BaAuSn (P63/mmc) by HSE06 hybrid DFT => calculated VBM–CBM gap 0.00 eV
cubic MgY3C (#221) by HSE06 hybrid DFT => calculated VBM–CBM gap 0.00 eV
cubic HfO2 (hafnium oxide) (#205) by HISS => calculated VBM–CBM gap 6.45 eV [expt.: HfO2 (phase not stated): band gap = 5.8 eV]
rhombohedral Zr3S2Se4 (#146), at a pressure of 1 GPa by B1WC => calculated VBM–CBM gap 1.18 eV
rhombohedral ordered SnS0.8Se0.2 (#166), keeping the Pb5S4Se lattice by HSE06 hybrid DFT => calculated VBM–CBM gap 0.00 eV [expt.: SnS0.8Se0.2 (alloy, orthorhombic, Pnma): smallest direct gap = 1.2 eV (film, UV-Vis transmission)]
rhombohedral NiRhAl2 (#160), keeping the NiAgAl2 lattice by HSE06 hybrid DFT => calculated VBM–CBM gap 0.00 eV
tetragonal LaGaAl3 (#107) by r2SCAN+SOC => calculated VBM–CBM gap 0.00 eV
Al4NP3 (Amm2), -0.75% biaxial strain in the (001) plane by v2-sregTM => calculated VBM–CBM gap 0.00 eV
rhombohedral ordered Mg0.2Hg0.4Zn0.4S (#160) by r2SCAN meta-GGA => calculated VBM–CBM gap 1.10 eV
B3NP2 (Imm2), -1.5% uniaxial strain along [010] by r2SCAN meta-GGA => calculated VBM–CBM gap 0.96 eV
WTaNbAl9 (Fmm2) by r2SCAN+SOC => calculated VBM–CBM gap 0.00 eV
ScZnNiIn (F-43m) by DFT-LDA => calculated VBM–CBM gap 0.00 eV
cubic TiPtSi (#216), (110) in-plane biaxial strain of +2% by HSE06 hybrid DFT => calculated VBM–CBM gap 1.42 eV
cubic CmCo2 (#227) by r2SCAN meta-GGA (remark: not the ground state) => calculated VBM–CBM gap 0.00 eV
orthorhombic BaPb2 (#62) by HISS (remark: doubtful: the gap is so narrow that the bands may be crossed or inverted) => calculated VBM–CBM gap 0.14 eV
tetragonal Al2Se5 (#87), (001) in-plane biaxial strain of -0.5% by TASK => calculated VBM–CBM gap 2.24 eV